Computed values

Q: What does PBE give for ordered Sn0.5Ge0.25Si0.25 (C2/m, No. 12)?
A: The formation enthalpy is 0.12 eV/atom.

Q: What does B3LYP give for ordered Ti0.5Zr0.5O2 (P21/c, No. 14)?
A: The theoretical band-gap energy is 3.99 eV.
As measured, Ti0.5Zr0.5O2 (alloy, Pbcn) has a band gap of 3.65 eV (diffuse reflectance at room temperature).

Q: What does PBE give for lead incorporated on the aluminum sublattice (PbAl) (site 1 of 2) in ordered In0.4Al0.6As (C2, No. 5) (1 in 9) (remark: doubtful)?
A: The total spin moment per cell is 0.381 μB and the maximum local spin moment is 0.033 μB.

Task: estimate the SevenNet-l3i5 (machine-learned potential) result for the (110) facet of elpasolite (dipotassium sodium hexafluoroaluminate) (11.5 Å film).
Answer: E_surf 0.49 J/m2

Task: estimate the RPBE result for the ordered Ta0.5Nb0.5As0.5P0.5 (010) surface (Pc, No. 7) (9.6 Å film) (remark: doubtful: it includes the strain energy of another functional's geometry).
Answer: E_surf 1.73 J/m2

Q: What does r2SCAN give for the wurtzite magnesium oxide (11-20) surface (16.5 Å film)?
A: The E_surf is 1.55 J/m2.
In experiments on MgO (Fm-3m), the mean surface energy is 1 J/m² (298 K, in vacuum).

Task: estimate the PBE result for the W5Mo2 (001) surface (C2/m, No. 12) (5.3 Å film).
Answer: mean nearest-neighbour distance 2.584 angstrom, slab thickness between the outermost nuclei 4.214 angstrom and shortest nearest-neighbor distance 2.571 angstrom

Task: estimate the RPBE result for Cd substituting for In (site 1 of 2) in In2Ga2AlAs5 (Cm) (1 in 6).
Answer: theoretical energy gap between occupied and unoccupied states 0.000 eV

Q: What does PET-MAD-S 1.6 (machine-learned potential) give for Al4P2S3 (P-6m2, No. 187) (remark: without LO-TO splitting)?
A: The highest Γ-point phonon frequency is 425 1/cm.

Task: estimate the rSCAN result for iron incorporated on the platinum sublattice (Fe(Pt)) in VPtS4 (P-3m1, No. 164) (1 in 4).
Answer: density of states within about 0.4 eV of the Fermi energy 0.471 states/eV per atom, near-EF spin polarization 44.08 %, total spin moment per cell 5.995 μB and maximum local spin moment 1.930 μB

Q: What does vdW-DF-cx give for a neutral missing nickel atom (VNi) in rutile nickel fluoride (P42/mnm, No. 136) (24-atom cell, F-rich) (remark: doubtful: it includes the strain energy of another functional's geometry)?
A: The defect formation energy is -2.69 eV.

Q: What does r2SCAN give for tellurium incorporated on the phosphorus sublattice (TeP) (next to 3 Ga and 1 In) in In2GaP2As (P3m1, No. 156) (25% Te)?
A: The length of lattice vector a is 4.220 angstrom, the lattice constant c is 10.50 angstrom, the doped-site bond distance d_avg, averaged over the 4 nearest neighbours is 2.782 angstrom and the atomic volume change ΔΩ/Ω0 is 9.025 %.